Computed values

PbSeO3, 2D sheet by TPSS -> IP 6.32 eV
CdCl2-type NiCl2, -2% biaxial strain in the (0001) plane by PET-OMat-S+D3(BJ) (machine-learned potential) -> mean atomic volume 18.8 A^3/atom [experiment: unstrained NiCl2 (R-3m): volume = 20.31 Å³/atom (diffraction)]
SnHfSiO6 (space group P2), +1.5% uniaxial strain along [010] by HSE06@PBE -> theoretical band gap Eg 5.34 eV
Nb3Al5 (space group Pmmm) by r2SCAN meta-GGA -> mass per unit volume 5.301 g/cc, mean nearest-neighbor separation 2.756 Å, a-axis lattice constant 3.864 Å, cell length b 4.032 Å, length of lattice vector c 8.317 Å, average nearest-neighbor distance at the 12-coordinate Nb site 2.856 Å
NaMgAs (space group P4/nmm), -1.5% biaxial strain in the (001) plane by DFT (PBEsol) -> strain-induced change in total energy 2.462 meV per atom, average in-plane normal stress (+ tensile, − compressive) -1.181 GPa
YSc2N3 (space group P-3m1) by SevenNet-l3i5 (machine-learned potential) -> isotropic shear modulus μ (Hill approximation) 121.3 GPa, aggregate Young's modulus Y (VRH) 296.0 GPa, single-crystal elastic constant C11 335.6 GPa, single-crystal elastic constant C12 96.60 GPa, single-crystal elastic constant C13 91.86 GPa, single-crystal elastic constant C33 353.2 GPa
GaSb3SeTe5 (space group Imm2), -1% uniaxial strain along [010] by DFT (PBEsol) -> distance from gallium to the furthest atom in its first coordination sphere 3.033 Å, strain averaged over the two transverse directions 0.168 %
In2GaS3 (space group Immm), -1.5% biaxial strain in the (001) plane by DFT (PBE) -> mean atomic volume 21.5 A^3/atom